| Formula | Symmetry | Case | Theory | Bulk modulus K [GPa] | lab value |
|---|---|---|---|---|---|
| orthorhombic AlGa<sub>2</sub>In<sub>3</sub>Sb<sub>6</sub> | C222, orthorhombic | - | PET-OMAD-S (machine-learned potential) | 43 | - |
| cubic Cd<sub>2</sub>Ir | Fm-3m, cubic | - | N12 | 100 | - |
| Sr2ZrPbO6 | P21/c | - | PBEsol | 141 | - |
| CaYIr2 | P4/mmm | - | HSE06 | 108 | - |
| monoclinic Ti₆MoWGe₄ | C2/m | - | PBEsol | 163 | - |
| cubic MoV | Pm-3m, cubic | - | PBEsol | 244 | - |
| tetragonal HfTiSb | I4/mmm, tetragonal | - | PET-MAD-S 1.6 (machine-learned potential) | 95 | - |
| orthorhombic Ga<sub>6</sub>Cu<sub>2</sub>YLa | Amm2, orthorhombic | - | PBEsol | 92 | - |
| triclinic Au<sub>2</sub>AsPSe<sub>8</sub> | P1, triclinic | - | HSE06+D3(BJ) | 20 | - |
| tetragonal Cu<sub>3</sub>ZnMg<sub>4</sub> | P4/mmm, tetragonal | - | PET-MAD-S 1.6 (machine-learned potential) | 69 | - |
| monoclinic AuBaO<sub>2</sub> | C2/m, monoclinic | - | PBEsol | 83 | - |
| orthorhombic AlGaCuHf | Pmmm, orthorhombic | - | r2SCAN | 128 | - |
| La4Se3SAt4 | Cm | - | HSE06+D3(BJ) | 29 | - |
| orthorhombic PbTa<sub>5</sub> | Cmmm, orthorhombic | - | PBEsol | 189 | - |
| Ti4AuZn | P4/mmm | - | PET-OMat-S (machine-learned potential) | 114 | - |
| Hf4GaAlN2 | P-6m2 | - | PBEsol | 167 | - |
| tetragonal SnCu<sub>6</sub>W | P4/mmm, tetragonal | - | PBEsol | 162 | - |
| Ca4Co4BCSi2 | C2/m | - | PBEsol | 94 | - |
| monoclinic Al<sub>3</sub>CuCo<sub>2</sub>Ca<sub>3</sub>Sr<sub>3</sub> | Cm, monoclinic | - | SevenNet-0 (machine-learned potential) | 22 | - |
| tetragonal BeSr<sub>3</sub>N<sub>2</sub>O | P4/mmm, tetragonal | - | PBEsol | 82 | - |
| monoclinic Sr<sub>2</sub>LiNa<sub>3</sub>O<sub>4</sub> | Cm, monoclinic | - | SevenNet-0 (machine-learned potential) | 56 | - |
| AgTi2As3 | P-4m2 | - | PBEsol | 124 | - |
| trigonal Al<sub>5</sub>InN<sub>6</sub> | P31m, trigonal | - | PBEsol | 190 | - |
| monoclinic FeAsS | P2<sub>1</sub>/c, monoclinic | 3 GPa | PBEsol | 179 | FeAsS (P21/c): bulk modulus 123 GPa (powder, synchrotron X-ray diffraction in a diamond anvil cell to 28.2 GPa) |
| cubic BiSr<sub>3</sub>O | Pm-3m, cubic | - | PBEsol | 42 | - |
| monoclinic ZrSn<sub>2</sub>Se<sub>5</sub>Te | Cm, monoclinic | - | rVV10 | 33 | - |
| triclinic HfSe<sub>2</sub>Cl<sub>2</sub> | P-1, triclinic | - | rVV10 | 28 | - |
| V6IrGa | Pm-3 | - | PBEsol | 222 | - |
| BaPtTeO6 | P312 | - | PBEsol | 101 | - |
| monoclinic VCsOBr<sub>2</sub>Cl<sub>2</sub> | C2, monoclinic | - | PET-OMAD-S (machine-learned potential) | 8 | - |
| Pd3TeS3Se2 | Cm | - | rVV10 | 63 | - |
| InSb3SSe5 | Cm | - | PET-OMAD-S+D3(BJ) (machine-learned potential) | 48 | - |